First-principles data

compound	space group	system	functional	remark	result	observed
hexagonal SrP	P-6m2, #187	-	WC	-	theoretical energy gap 0.35 eV	-
orthorhombic Ta3AlC	Cmcm, #63	-	HSE03	-	density of electronic states g(E) within roughly 0.2 eV on either side of the Fermi level 0.284 states/eV per atom	-
CaRuSi2	P4/mmm	-	SOGGA11	-	incompressibility 92 GPa	-
rhombohedral CdScAsS	R3m, #160	-	GGA-PBEsol	doubtful: it relaxed to a cell whose proportions differ from the given one's by over 8%	⟨ε∞⟩ 7.704; orientationally averaged refractive index in the long-wavelength limit 2.776	-
MgNbPt2	P4/mmm	-	LAK	-	density of electronic states g(E) within roughly 0.2 eV on either side of the Fermi level 0.369 states/eV per atom	-
RbNa2P	Pmmn	-	PBEsol+D3(BJ)	-	average electron effective mass 0.10 m0	-
trigonal SnPAsO6	P312, #149	in the unit cell of SnVAsO6	HISS	doubtful	theoretical energy gap 1.70 eV	-
tetragonal La5Ag	P4/mmm, #123	under biaxial strain of +3% in the (110) plane, other dimensions fixed	PET-OMat-S (machine-learned potential)	-	wavenumber of the lowest-lying optical phonon at the Brillouin zone centre (negative if imaginary) 38.10 cm-1	-
cubic MnCo2Al	Fm-3m, #225	-0.8% (001) biaxial strain	r2SCAN+SOC	-	net magnetic moment μ 1.03 μB per atom	unstrained MnCo2Al (Fm-3m): saturation moment per atom = 0.99 μB (polycrystal, 5 K, SQUID magnetometry)
hexagonal LaIr3B2	P6/mmm, #191	-	PET-OMat-S (machine-learned potential)	without LO-TO splitting	highest Γ-point phonon frequency 587 cm-1	-
GaAl2P2As	P3m1	-	PET-OMAD-S (machine-learned potential)	-	mean κ_lat (T = 300 K) 37.16 W m-1 K-1; lattice thermal conductivity perpendicular to the c axis at 300 K 40.98 W m-1 K-1; c-axis κ_lat at 300 K 29.52 W m-1 K-1; average lattice thermal conductivity of the isotopically pure crystal at 300 K 37.65 W m-1 K-1	-
Mn3Si	Pm-3n	-	r²SCAN	doubtful: the run may have ended in a false, metastable or unconverged electronic or spin state	net magnetic moment μ 1.25 μB per atom	-
tetragonal AgAu5In2	I4/mmm, #139	-	r²SCAN	doubtful: the cell and its end members may not have kept one structure	energy of mixing ΔE_mix (reference states: Ag3In and Au3In, both in space group Pm-3m) -24.67 meV per atom	-
cubic Ti4NiPt3Ge4	P-43m, #215	-	GGA-PBEsol	-	formation energy -0.84 eV per atom	-
monoclinic PdNiTe4	P2/m, #10	-	rVV10	-	wavenumber of the lowest-lying optical phonon at the Brillouin zone centre (negative if imaginary) 65.69 cm-1	-
SO2Cl2	Fdd2	at 6 GPa	rVV10	-	volume per atom 16.7 Å³/atom	-
rhombohedral SrPdZn2	R3m, #160	-	r²SCAN	-	density of electronic states g(E) within roughly 0.2 eV on either side of the Fermi level 0.448 states/eV per atom; avg. Fermi velocity vF 6.951 10⁵ m/s; directionally averaged bare plasma frequency 5.701 eV; in-plane Drude plasma frequency 6.558 eV; ⟨ρλ⟩ (orientational average) 12.62 10⁻¹⁶ Ω m²; product of resistivity and electron mean free path in the ab plane 10.06 10⁻¹⁶ Ω m²	-
trigonal SrRuTeO6	P312, #149	-	TPSSh	-	largest on-site spin moment 1.500 Bohr magnetons	-
hexagonal Ba2SrCl6	P-62m, #189	+3% [1-100]/[0001] shear strain	r2SCAN+D3(BJ)-ATM	-	strain energy per atom 1.676 meV per atom; shearing stress 0.650 GPa	-
tetragonal Ga2NAs	P-4m2, #115	-	GGA-PBEsol	-	density ρ 5.829 g/cm³; nearest-neighbor distance averaged over all atoms 2.163 Å; cell length a 3.627 Å; c 9.889 Å; average of the 4 shortest interatomic distances from the As site 2.370 Å	-
tetragonal ordered Cs0.5K0.5HCl2	I422, #97	-	r²SCAN	-	average electron effective mass 0.45 m0	-
orthorhombic ordered Zn0.25Hg0.75S0.75Te0.25	Pmn2_1, #31	-	HSEsol	-	average electron effective mass 0.07 m0	-
VMoNbS6	Cm	-1% biaxial strain in the (001) plane	HSE06+D3(BJ)	-	density of electronic states g(E) within roughly 0.2 eV on either side of the Fermi level 0.042 states/eV per atom; strain energy per atom 3.185 meV per atom; mean biaxial stress (tension positive) -3.097 GPa	-
AgGaSe2	P-4m2	+2.4% uniaxial strain along [110]	r²SCAN	-	⟨ε⊥⟩ -0.977 %	-